HSE gives Ba<sub>2</sub>InV<sub>3</sub>O<sub>11</sub> (P2<sub>1</sub>/c) a theoretical band gap of 4.64 eV.
HSE gives tetragonal Na3SbS4 (P-421c) a theoretical band gap of 3.12 eV.
r²SCAN predicts that TiVC<sub>2</sub> (P6<sub>3</sub>/mmc) has a theoretical band gap of 0.00 eV.
HSE gives RuIrF6 (R-3) a theoretical band gap of 2.46 eV.
r²SCAN predicts that Cu<sub>2</sub>AgIn (Imm2) has a theoretical band gap of 0.00 eV.
HSE predicts that Ag2HgGeSe2S2 (C2) has a theoretical band gap of 1.08 eV.
HSE gives KGaSb<sub>4</sub> (Pnma) a theoretical band gap of 0.76 eV.
HSE gives orthorhombic Ca<sub>2</sub>Sn a theoretical band gap of 0.39 eV. Experimentally, it has a band gap of 0.9 eV (298 K, from conductivity slope or optical absorption edge, not stated which).
HSE predicts that Ac<sub>2</sub>FeN<sub>3</sub> (Immm) has a theoretical band gap of 0.66 eV.
HSE predicts that TlAgZrF<sub>6</sub> (P312) has a theoretical band gap of 5.38 eV.
r²SCAN predicts that NiRu<sub>5</sub>Al<sub>6</sub> (Immm) has a theoretical band gap of 0.00 eV.
r²SCAN predicts that Ir3Zn (I4/mmm) has a theoretical band gap of 0.00 eV.
r²SCAN predicts that K4Ta2O7 (C2/m) has a theoretical band gap of 4.41 eV.
r²SCAN predicts that Ca<sub>2</sub>YInO (P4/mmm) has a theoretical band gap of 0.00 eV.
HSE gives PdSbO<sub>4</sub> (I4<sub>1</sub>md) a theoretical band gap of 0.00 eV.
GW (G0W0 from r²SCAN) predicts that CsDyZnSe₃ (#63) (remark: 4f levels left out) has a theoretical band gap of 3.80 eV.
HSE gives Cu<sub>2</sub>MnTe<sub>4</sub> (Imma) a theoretical band gap of 0.00 eV.
HSE predicts that Ag<sub>2</sub>Ge<sub>3</sub>Te<sub>4</sub> (C2/m) has a theoretical band gap of 0.64 eV.
r²SCAN predicts that Na<sub>2</sub>AgPdF<sub>6</sub> (P1) has a theoretical band gap of 0.29 eV.
r²SCAN+U+rVV10 gives TlIn<sub>2</sub>TiBr<sub>6</sub> (P-1) a theoretical band gap of 1.31 eV.
GW (G0W0 from r²SCAN) predicts that Sr<sub>4</sub>SnO<sub>6</sub> (R-3c) has a theoretical band gap of 5.31 eV.
r²SCAN predicts that Sr<sub>3</sub>Ca<sub>7</sub>Pt<sub>4</sub> (C2/m) has a theoretical band gap of 0.00 eV.
HSE predicts that LiMo<sub>2</sub>O<sub>3</sub>(PO<sub>4</sub>)<sub>2</sub> (P2<sub>1</sub>/m) has a theoretical band gap of 1.73 eV.
r²SCAN+rVV10 gives Ba<sub>3</sub>O<sub>2</sub>Br (P2<sub>1</sub>/m) a theoretical band gap of 0.00 eV.
HSE gives C<sub>5</sub>H<sub>8</sub>O<sub>5</sub>Zn (P2<sub>1</sub>/c) a theoretical band gap of 6.12 eV.
HSE predicts that Cu<sub>2</sub>SnTe<sub>2</sub> (C2/c) has a theoretical band gap of 0.38 eV.
HSE gives LaNiO<sub>3</sub> (I4/mcm) a theoretical band gap of 0.00 eV. Experiment gives LaNiO3 (R-3c) a band gap of 0 eV (a metal, no gap).
HSE gives ErAc<sub>2</sub>ScO<sub>6</sub> (P2<sub>1</sub>/c) (remark: 4f levels left out) a theoretical band gap of 6.12 eV.
r²SCAN gives La<sub>2</sub>Ag<sub>3</sub>Zn<sub>4</sub>Al (P-4m2) a theoretical band gap of 0.00 eV.
HSE gives Mn<sub>4</sub>TiS<sub>8</sub> (R-3m) a theoretical band gap of 0.00 eV.
HSE gives CdIn<sub>4</sub>As<sub>4</sub>Se (R3m) a theoretical band gap of 0.44 eV.
r²SCAN+rVV10 gives Rb<sub>3</sub>CrPu<sub>2</sub>Te<sub>6</sub> (C2/m) a theoretical band gap of 0.62 eV.